compound	space group	case	theory	remark	result	measured
NbNiAl	F4̄3m	(110) facet, no spin	r²SCAN	-	work function Φ 4.16 eV	-
ZrSiSb	P4/nmm	-	r²SCAN	-	density 6.55 g/cm3; formation energy ΔE_cp relative to the most competing phases 21 meV atom⁻¹; cohesive energy (E_coh) 4.93 eV atom⁻¹; DOS at the Fermi level 0.33 per eV per atom	-
KTi₄GeO₂Te₂	Amm2	-	r²SCAN	-	density 4.82 g/cm3; formation energy ΔE_cp relative to the most competing phases 67 meV atom⁻¹; cohesive energy (E_coh) 5.02 eV atom⁻¹; DOS at the Fermi level 0.39 per eV per atom	-
Li₃Ta₈Ir₈Al₃Sn₅	Pmm2	-	GGA-PBEsol	-	B_0 195 GPa	-
RuPt	P4/mmm	-	r²SCAN	-	V/N 14.4 A^3/atom	-
Pt₈Sn	P3̄1m	-	r²SCAN	-	B_0 251 GPa	-
Ba4HO	Imma	-	r²SCAN	-	net spin moment 0.49 Bohr magnetons per atom	-
CuAl₂PN₄	I4̄2m	(110) facet	r2SCAN+rVV10	-	surface energy γ 2.59 J m⁻²	-
NaSc₇N₇	P4/mmm	-	GGA-PBEsol	the magnetic order is undecided	net spin moment 0.04 Bohr magnetons per atom	-
Cs2InGaF6	P1	-	r²SCAN	-	net spin moment 0.00 Bohr magnetons per atom	-
Nb₂O₅	C2/m	-	r2SCAN+rVV10	-	modulus of rigidity 26 GPa; Young's modulus E 69 GPa	Nb2O5 (P2/m): shear modulus 58.5 GPa (polycrystal, 295 K, sonic resonance); Nb2O5 (phase not stated): Young's modulus 180 GPa (298 K)
CdZnP₄	P4₁	-	r²SCAN	-	density 3.90 g/cm3; formation energy ΔE_cp relative to the most competing phases 16 meV atom⁻¹; cohesive energy (E_coh) 2.94 eV atom⁻¹	-
ScHf₂N₂S₂	R3̄m	-	r²SCAN	-	enthalpy of formation -1.97 eV atom⁻¹	-
GaO	Pnnm	-	r²SCAN	-	V/N 14.8 A^3/atom	-
Ag₂Zn₃SiO₆	P31m	-	HSE	-	calculated bandgap energy 1.48 eV	-
La₃SnC	Pnma	-	r²SCAN	-	B_0 48 GPa	-
Mn₃FeCo₄As₂	I4/mmm	-	r²SCAN	-	density 7.60 g/cm3; formation energy ΔE_cp relative to the most competing phases 28 meV atom⁻¹; cohesive energy (E_coh) 4.16 eV atom⁻¹; DOS at the Fermi level 0.35 per eV per atom	-
Tl₃SbSe₄	I4̄3m	-	r2SCAN+rVV10	with spin-orbit coupling	formation energy ΔE_cp relative to the most competing phases 43 meV atom⁻¹	-
Pd₆SiTe₂	P6̄2m	(101̄0) facet	r²SCAN	-	molecular H₂S adsorption energy (DFT, r2SCAN) -0.53 eV	-
Nb₄₀W₈Os₁₆O	P4̄m2	no spin	r²SCAN	-	V/N 16.6 A^3/atom	-
YMn₂Si₂	I4/mmm	-	r²SCAN	-	enthalpy of formation -0.63 eV atom⁻¹	-
Ti₁₂Os₁₈Ge₆H	C2/m	no spin	r²SCAN	-	enthalpy of formation -0.51 eV atom⁻¹	-
AlB₃₁N₃₂	P4̄3m	-	HSE	-	calculated bandgap energy 5.66 eV	-
YMgBePN4	I-4	-	an estimate of Ce³⁺'s light (PBEsol ΔSCF and a learned potential's force constants)	-	estimated Stokes shift of the Ce³⁺ emission 0.16 eV; predicted full width at half maximum of each of the two Ce³⁺ emission sub-bands at 300 K 170 meV	-
Th₂MoN₃	Immm	(015) facet	r²SCAN	-	work function Φ 2.33 eV	-
KTl₂In₃Se₆	C2/m	-	r2SCAN+rVV10	-	density 6.56 g/cm3; formation energy ΔE_cp relative to the most competing phases 22 meV atom⁻¹; cohesive energy (E_coh) 3.27 eV atom⁻¹	-
Cr₅Si	Cmmm	-	GGA-PBEsol	-	B_0 269 GPa	-
NaAgF₄	I4/mcm	-	the study of doping limits (r2SCAN+rVV10, against HSE06's band edges)	-	p-type dopability limit above the valence band edge -0.37 eV	-
PdHf₇O₁₆	Cc	-	r²SCAN	-	enthalpy of formation -3.32 eV atom⁻¹	-
LiSr2Mg2ScN4	P21/c	-	HSE	-	calculated bandgap energy 3.08 eV	-
BiSb₃O₆	Pnma	-	HSE	-	calculated bandgap energy 3.86 eV	-
CaBe₅	P6/mmm	-	GGA-PBEsol	-	average energy of a set of vacancies 1.64 eV	-